Task: estimate the MS-PBEl result for Cu4Cd3SnBi4 (P-43m).
Answer: E_form 0.06 eV atom⁻¹

Q: What does r2SCAN+rVV10 give for rhombohedral Sn₃Si₅C₆Ge₂ (No. 160)?
A: The E_form is 0.35 eV atom⁻¹.

Task: estimate the vdW-DF result for CsKIn2F6 (R3).
Answer: E_form -2.78 eV atom⁻¹

Task: estimate the MACE-MPA-0+D3(BJ) (machine-learned potential) result for tetragonal Hg₂OS (No. 122).
Answer: E_form -0.28 eV atom⁻¹

Experimentally, CeSb (Fm-3m) has a formation enthalpy of -252 kJ/mol (calorimetry).
Q: What does optPBE-vdW give for rock-salt CeSb (remark: doubtful: it includes the strain energy of another functional's geometry)?
A: The E_form is -1.05 eV atom⁻¹.

Task: estimate the PBEsol result for La2ScGe2 (P4/mbm).
Answer: E_form -0.81 eV atom⁻¹

Task: estimate the r2SCAN+SOC result for cubic CaLaAuZn (No. 216).
Answer: E_form -0.60 eV atom⁻¹

Task: estimate the r2SCAN result for tetragonal IrGaAl₄ (No. 141).
Answer: E_form -0.49 eV atom⁻¹

Q: What does HSE06 give for monoclinic PtGeSb (No. 14) (remark: doubtful: it includes the strain energy of another functional's geometry)?
A: The E_form is -0.56 eV atom⁻¹.

Task: estimate the LDA result for hexagonal CaP (No. 189).
Answer: E_form -1.17 eV atom⁻¹

Task: estimate the HSE06 result for tetragonal La₆AgGa (No. 139) (remark: doubtful: it includes the strain energy of another functional's geometry).
Answer: E_form -0.21 eV atom⁻¹

Q: What does PBEsol give for CuAg3Al4O8 (R-3m)?
A: The E_form is -2.03 eV atom⁻¹.

In experiments on TlCu3S2 (C2/m), the formation enthalpy is -159.2 kJ/mol (298 K, EMF).
Task: estimate the PBEsol result for TlCu3S2 (C2/m).
Answer: E_form -0.24 eV atom⁻¹

Q: What does r2SCAN give for a sheet of ZrTaSnSe6 (Cm) (1 layer) (remark: doubtful: it includes the strain energy of another functional's geometry)?
A: The E_form is -0.92 eV atom⁻¹.

Task: estimate the PBEsol result for cubic Hf₁₂IrPt₃ (No. 202).
Answer: E_form -0.54 eV atom⁻¹

Task: estimate the HSE06 result for hexagonal RhCu₃Ga₃ (No. 176) (remark: doubtful: it includes the strain energy of another functional's geometry).
Answer: E_form -0.32 eV atom⁻¹

Task: estimate the LDA result for tetragonal La₄YSe₅ (No. 87) (remark: doubtful: it includes the strain energy of another functional's geometry).
Answer: E_form -1.99 eV atom⁻¹

Task: estimate the PET-OMAD-S (machine-learned potential) result for hexagonal Y₃Sc₃RhPbSi (No. 174).
Answer: E_form -0.65 eV atom⁻¹

Q: What does HSE06 give for orthorhombic CdHg₂SSe₂ (No. 36)?
A: The E_form is -0.45 eV atom⁻¹.

Task: estimate the PBEsol result for monoclinic Ge₅S₂SeTe₂ (No. 8).
Answer: E_form -0.16 eV atom⁻¹

Task: estimate the MS-PBEl result for orthorhombic Ca₂MgO₃ (No. 71) (remark: doubtful: it includes the strain energy of another functional's geometry).
Answer: E_form -2.73 eV atom⁻¹

Q: What does PBEsol give for V2W7 (P-3m1)?
A: The E_form is -0.08 eV atom⁻¹.

Q: What does HSE06 give for triclinic ordered MoAs₁.₅P₀.₅ (No. 1) (remark: doubtful: it includes the strain energy of another functional's geometry)?
A: The E_form is -0.36 eV atom⁻¹.

Task: estimate the HSE06 result for D019 WIr₃.
Answer: E_form -0.42 eV atom⁻¹

Task: estimate the r2SCAN result for orthorhombic ordered Be₂Hf₀.₂₅Zr₀.₇₅ (No. 69).
Answer: E_form -0.19 eV atom⁻¹

Q: What does PBEsol give for Rb6Li2Ag4BiSb3 (Cm)?
A: The E_form is -0.30 eV atom⁻¹.

Q: What does r2SCAN give for rhombohedral Ba₃La₂Y₂O₉ (No. 146)?
A: The E_form is -3.45 eV atom⁻¹.

Q: What does PBEsol give for tetragonal MgCu₂SiSe₄ (No. 121)?
A: The E_form is -0.52 eV atom⁻¹.

Q: What does HSE06 give for monoclinic Ge₅Si₂C₉ (No. 6)?
A: The E_form is 0.80 eV atom⁻¹.

Q: What does HSE06 give for rhombohedral BaHfS₃ (No. 167)?
A: The E_form is -2.04 eV atom⁻¹.

Task: estimate the vdW-DF result for tetragonal WPtCu (No. 129) (remark: doubtful: it includes the strain energy of another functional's geometry).
Answer: E_form -0.10 eV atom⁻¹

Q: What does r2SCAN give for a sheet of VSnS2Se2 (Pm) (1 layer) (remark: doubtful: it includes the strain energy of another functional's geometry)?
A: The E_form is -0.60 eV atom⁻¹.